First-principles data

With rev-vdW-DF2, we obtain for PbSnS2 in P-1 an average volume per atom of 25 A^3/atom. With DFT (PBEsol), we obtain for monoclinic CuYS2 in No. 12 a ΔE_f of -1.5 eV/atom. With DFT (PBEsol), we obtain for Ga2Te5 in I4/m (+3% uniaxial strain along [100], other dimensions held) (remark: doubtful) a directional harmonic mean hole mass ⟨1/m_h*⟩⁻¹ of 0.398 m_0. Calculations on B2 ZnLu (ε_biax = -1.6% in the (001) plane) with rev-vdW-DF2 yield an average DOS within approximately ±0.2 eV of the Fermi level of 0.880 states/eV per atom, an average band velocity magnitude at E_F of 3.794 10⁵ m/s, a strain energy of 3.400 meV per atom and a half-trace of the in-plane stress tensor (compression negative) of -1.393 GPa. With MS-B86bl, we obtain for monoclinic Ga5MgPt4 in No. 8 (-1% [001] uniaxial strain) an average DOS within approximately ±0.2 eV of the Fermi level of 0.252 states/eV per atom. With HSE06 hybrid DFT, we obtain for UCu2Si2 in P4/nmm (+1% biaxial strain in the (100) plane) a magnetic moment of 0.4 μB/atom. In the lab, unstrained UCu2Si2 (I4/mmm) shows a saturation moment per atom of 0.35 μB (single crystal, 2 K, magnetisation). Calculations on rhombohedral ScSbGa2O6 in No. 146 with MACE-MPA-0 (machine-learned potential) yield a lowest optical phonon frequency at Γ (imaginary shown as negative) of 58.96 1/cm. Calculations on monoclinic Ni4CuCo3 in No. 8 (ε_biax = +3% in the (001) plane) with EAM (force field) yield a strain energy of 18.32 meV per atom and a half-trace of the in-plane stress tensor (compression negative) of 8.139 GPa. With OFR2, we obtain for In3AlP4 in R-3m (-3% uniaxial strain along [0001]) a calculated E_gap of 0.0 eV. Measurements on In3AlP4 (alloy, P63mc) find a band gap of 2.05 eV (nanostructure, 300 K, cathodoluminescence). Calculations on tetragonal Bi2Lu2Cs2S in No. 139 with BLYP yield a calculated E_gap of 0.0 eV. With r2SCAN+SOC, we obtain for hcp Cu in No. 194 an average DOS within approximately ±0.2 eV of the Fermi level of 0.307 states/eV per atom. Calculations on Ta2WVSe8 in P3m1 (on the lattice of Ta2WVS8) with HSE06 hybrid DFT (remark: doubtful) yield a magnetic moment of 0.1 μB/atom.